SrIn2CdCl6 [R3] | DFT (r2SCAN) (remark: without LO-TO splitting) | highest Γ-point phonon frequency 263 cm^-1
rhombohedral Hf₃TiO₈ [R-3m], at a pressure of 8 GPa | hybrid DFT (HSE06) | computed direct band gap 3.768 eV
tetragonal KLiSe [P4/nmm] | WC | average electron effective mass 0.26 m_0
triclinic C₆H₈Cl₆Cu₂N₄ [P-1] | r2SCAN+D4 (remark: not the ground state) | magnetic moment per atom 0.08 μB per atom
Nb5CoSi2 [P-4m2] | PET-OMat-S (machine-learned potential) | Hill-averaged shear modulus G_H 67.97 GPa | polycrystalline Young's modulus (Hill) 180.2 GPa | second-order elastic constant C11 305.2 GPa | second-order elastic constant C12 116.9 GPa | second-order elastic constant C13 91.30 GPa | second-order elastic constant C33 343.6 GPa
B2 magnesia | hybrid DFT (HSE06) | mean atomic volume 9.0 Å³ per atom [expt.: MgO (Fm-3m): volume 9.34 Å³/atom (296 K, diffraction)]
ZrSe2 [R3m] | HISS | computed direct band gap 1.854 eV [expt.: ZrSe2 (P-3m1): smallest direct gap 1.61 eV]
orthorhombic TiRu [Imma] | DFT (r2SCAN) | density of states within about 0.2 eV of the Fermi energy 0.723 states/eV per atom | average Fermi velocity 4.087 10⁵ m/s
tetragonal tribarium silicate [I4/mcm] | DFT (r2SCAN) | formation energy per atom -3.20 eV/atom
tetragonal trinickel aluminide [I4/mmm] | DFT (r2SCAN) | ρ_calc 7.665 g/cc | ⟨d_NN⟩ 2.467 Å | unit cell dimension a 3.626 Å | unit cell dimension c 6.692 Å | shortest distance between nickel and a neighbouring atom 2.467 Å [expt.: Ni3Al (Pm-3m): density 7.41 g/cm³]
orthorhombic IrMoO₅ [Amm2], at a pressure of 2 GPa | MS-B86bl | density of states within about 0.2 eV of the Fermi energy 0.245 states/eV per atom
Ni3N [P6322], +1% biaxial strain in the (10-10) plane | DFT (r2SCAN) | unit cell dimension c 4.284 Å | ρ_calc 8.145 g/cc | ⟨d_NN⟩ 1.865 Å | shortest center-to-vertex distance in the Ni coordination polyhedron 1.865 Å | longest Ni–neighbour distance in the first coordination sphere 1.875 Å | relative change in the (10-10) interplanar spacing -1.058 % [expt.: unstrained Ni3N (P6322): a = 4.63, c = 4.31 Å; unstrained Ni3N (hexagonal, P6322): density 7.66 g/cm³]